Calculated properties

formula	symmetry	system	method	remark	result	measured
rhombohedral La2SeF2Cl2	#166	uniaxial [1-100] strain of +1.2%	HSE06+D3(BJ)	-	volume per atom 21.8 Å^3/atom	-
orthorhombic ordered Mo0.25W0.75	#71	(010)-plane biaxial strain: -2%	r²SCAN+SOC	-	volume per atom 15.5 Å^3/atom	-
cubic NiZrF6	#225	+1.5% biaxial (001) strain at constant perpendicular cell length	PET-OMat-S (machine-learned potential)	-	lowest ω_opt(Γ) (< 0 if imaginary) 46.44 cm-1	-
α-Bi2O3	P21/c	-	PBEsol	-	a 5.853 angstrom; b-axis length 8.096 angstrom; unit-cell edge length c 7.423 angstrom; mass per unit volume 9.515 g cm⁻³; average nearest-neighbor distance 2.168 angstrom; lattice angle β of the conventional cell 112.4 deg	a = 5.849, b = 8.166, c = 7.51 Å (monoclinic alpha, P21/c setting, on the paper's own axes), density 9.4 g/cm³ (α, X-ray density)
tetragonal Zr2TaIn	#123	-	PBEsol	without LO-TO splitting	top zone-centre optical mode 188 cm-1	-
orthorhombic TiW3CN3	#38	-	r2SCAN	-	volume per atom 10.1 Å^3/atom	-
CuHf2Bi3	P-4m2	-	r2SCAN	-	lowest ω_opt(Γ) (< 0 if imaginary) 51.95 cm-1	-
hexagonal CaPt3B	#187	-	r2SCAN	-	volume per atom 15.5 Å^3/atom	-
wurtzite-derived Zn2PN3	-	(010)-plane biaxial strain: +2%	r2SCAN	-	a 9.516 angstrom; b-axis length 5.371 angstrom; unit-cell edge length c 5.030 angstrom; mass per unit volume 5.265 g cm⁻³; average nearest-neighbor distance 1.763 angstrom; minimum distance from N to its nearest neighbors 1.621 angstrom	Zn2PN3 (Cmc21): a = 9.378, b = 5.477, c = 4.924 Å (powder X-ray diffraction, on the paper's own axes)
tetragonal MgAg2SiTe4	#121	-	MACE-MPA-0 (machine-learned potential)	-	volume per atom 32.3 Å^3/atom	-
tetragonal LiAlSnS4	#82	-	HISS	-	lowest ω_opt(Γ) (< 0 if imaginary) 110.7 cm-1	-
WO3	P-421m	-0.75% biaxial strain in the (100) plane	PBEsol	-	volume per atom 13.8 Å^3/atom	unstrained WO3 (P21/c): volume 13.24 Å³/atom (diffraction)
L10 AuCu	#123	-	PET-OMAD-S (machine-learned potential)	-	heat of formation -0.06 eV atom⁻¹	formation enthalpy -0.0932 eV per atom (at 320 K, by liquid tin solution calorimetry)
Cr7Ge	Pm-3	-1% biaxial strain in the (001) plane	HISS	-	computed band-gap energy 0.00 eV	-
tetragonal Ag2MnSnSe4	#121	at the lattice parameters of Ag2CdSnSe4	HSE06	-	computed band-gap energy 0.79 eV	-
TaSe2	R-3m	+2.25% shear strain between [1-100] and [11-20]	SOGGA	-	density of states within about 0.2 eV of the Fermi energy 0.555 states/eV per atom; average electron speed at the Fermi level 4.926 10⁵ m/s	-
tetragonal HfZr2SiO8	#121	at 10 GPa	r2SCAN	without LO-TO splitting	top zone-centre optical mode 884 cm-1	-
orthorhombic AlB2As3	#44	-	AFQMC	-	cohesive energy E_c 4.222 eV atom⁻¹	-
tetragonal LiAg2SbS4	#82	uniaxial [110] strain of -0.5%	PET-OMat-S (machine-learned potential)	-	lowest ω_opt(Γ) (< 0 if imaginary) 30.26 cm-1	-
monoclinic KNaS2O5	#11	-	PBEsol	-	G_VRH 5.42 GPa; E_VRH 14.44 GPa; highest Γ-point phonon frequency of the simulation cell 1212 cm-1; ν_H 0.332; longitudinal sound velocity v_l (polycrystalline) 3.203 km/s; speed of sound (shear waves, polycrystal) 1.608 km/s	-
monoclinic SnWMoS6	#8	uniaxial [010] strain of -1%	mBJ	-	computed smallest direct gap 0.591 eV	-
monoclinic HfNbTa2C4	#10	-	HSE06	doubtful: it includes the strain energy of another functional's geometry	heat of formation -0.83 eV atom⁻¹	-
orthorhombic Ba2PtZn	#38	-	HSE06	-	density of states within about 0.2 eV of the Fermi energy 0.601 states/eV per atom; average electron speed at the Fermi level 3.753 10⁵ m/s; G_VRH 9.76 GPa; E_VRH 23.75 GPa; ν_H 0.217; longitudinal sound velocity v_l (polycrystalline) 2.053 km/s	-
tetragonal RbKMgO2	#107	-	MACE-MPA-0 (machine-learned potential)	without LO-TO splitting	top zone-centre optical mode 741 cm-1	-
monoclinic Ge2SnS2Te	#8	-	HSE06	-	volume per atom 24.7 Å^3/atom	-
monoclinic InHgBi2As2	#6	at the lattice parameters of CdHgBi2As2	PET-OMat-S (machine-learned potential)	without LO-TO splitting	top zone-centre optical mode 148 cm-1	-
orthorhombic Zr3Co4Ge4	#71	(001)-plane biaxial strain: -0.8%	PBEsol	-	volume per atom 14.4 Å^3/atom	-
orthorhombic ordered Hf0.5Ti0.5C	#59	-	PET-OMAD-S (machine-learned potential)	-	lowest ω_opt(Γ) (< 0 if imaginary) 141.9 cm-1	-
triclinic ordered Si0.75Ge0.25S1.5Se0.5	#1	-	r²SCAN+D3(BJ)	-	hole effective mass m_h* harmonically averaged over directions 1.657 m0; highest Γ-point phonon frequency of the simulation cell 595.3 cm-1; formation energy referenced to the Cm phases of Si2S3Se and Ge2S3Se 2.919 meV/atom	-
trigonal ordered TiS0.25Te1.75	#156	-	rVV10	without LO-TO splitting	top zone-centre optical mode 300 cm-1	-
tetragonal Na5AuO2Te	#123	-	r2SCAN	-	mass per unit volume 4.096 g cm⁻³; average nearest-neighbor distance 2.328 angstrom; a 4.696 angstrom; unit-cell edge length c 8.669 angstrom; ⟨d_NN⟩ (Na site, 2-fold coordination) 2.349 angstrom	-
cubic LiAg2Si	#225	-	HSE06	-	volume per atom 15.3 Å^3/atom	-